Formula  Symmetry  Method  Result  experimental value
orthorhombic Fe1 K1 S3 Zr1  Cmcm  DFT-r2SCAN  degree of transport spin polarisation -100 %  -
monoclinic Al1 F6 Na2  P2₁/c  DFT-r2SCAN  Al–F nearest-neighbor distance 1.78 angstrom; Na–F nearest-neighbor distance 2.30 angstrom  -
BaLaCuS3  Cmcm  r²SCAN+rVV10  average electron effective mass 0.65 m₀  -
TiNbPd4  Pmmm  DFT-r2SCAN  interband imaginary permittivity ε″ at 3 eV 28; interband imaginary permittivity ε″ at 5 eV 8.9  -
orthorhombic Ca1 Ge1 Ni2  Pmmn  DFT-r2SCAN  ωp 4.12 eV; square root of the mean-square Fermi velocity 5.14 ×10⁵ m/s; resistivity–mean free path product (ρλ) 16.6 ×10⁻¹⁶ Ω m²; lowest free-carrier plasma energy 1.37 eV; maximum plasma frequency 5.09 eV; electrical resistivity times electron mean free path (ρ·λ) for transport along the best axis 10.7 ×10⁻¹⁶ Ω m²  -
orthorhombic Ge1 Mn1 O1  Imm2  DFT-r2SCAN  maximum integrated spin magnetization within an atomic sphere 3.89 μB  -
double perovskite Sr₂CrOsO₆  R3̄  DFT-HSE06  size of the largest magnetic moment inside any chromium atomic sphere 2.35 μB; size of the largest magnetic moment inside any osmium atomic sphere 1.38 μB; size of the largest magnetic moment inside any oxygen atomic sphere 0.10 μB  ordered moment = 2.03 μB (for Cr, give or take 0.3, at 2 K, by neutron diffraction, on a powder), ordered moment = 0.73 μB (for Os, give or take 0.3, at 2 K, by neutron diffraction, on a powder)
orthorhombic Ca1 Ge1 Zn1  Pnma  DFT-r2SCAN  interband imaginary permittivity ε″ at 0.5 eV 7.9; interband imaginary permittivity ε″ at 0.75 eV 2.7; interband imaginary permittivity ε″ at 1 eV 4.3; interband imaginary permittivity ε″ at 1.25 eV 11; interband imaginary permittivity ε″ at 1.5 eV 21; interband imaginary permittivity ε″ at 2 eV 21  -
LuAcS3  Cmcm  DFT-r2SCAN  calculated direct band gap with SOC 1.76 eV  -
monoclinic Ba5 N5 P1  C2/m  DFT-r2SCAN  bulk modulus (K) 32.6 GPa  -
orthorhombic Ir1 La2 Si3  Fmmm  DFT-r2SCAN  shear modulus 60.2 GPa; elastic modulus 151 GPa; lateral contraction ratio ν 0.26; mass density 7.03 g cm⁻³; bulk modulus (K) 100 GPa; universal anisotropy index A^U 0.42  -
orthorhombic Ba2 In1 Rh2  Immm  DFT-r2SCAN  volume-normalized absorption cross section of a small nanosphere in water (400–700 nm) 16 μm²/μm³; volume-normalized absorption cross section of a small nanosphere in water (700–1350 nm) 6.0 μm²/μm³  -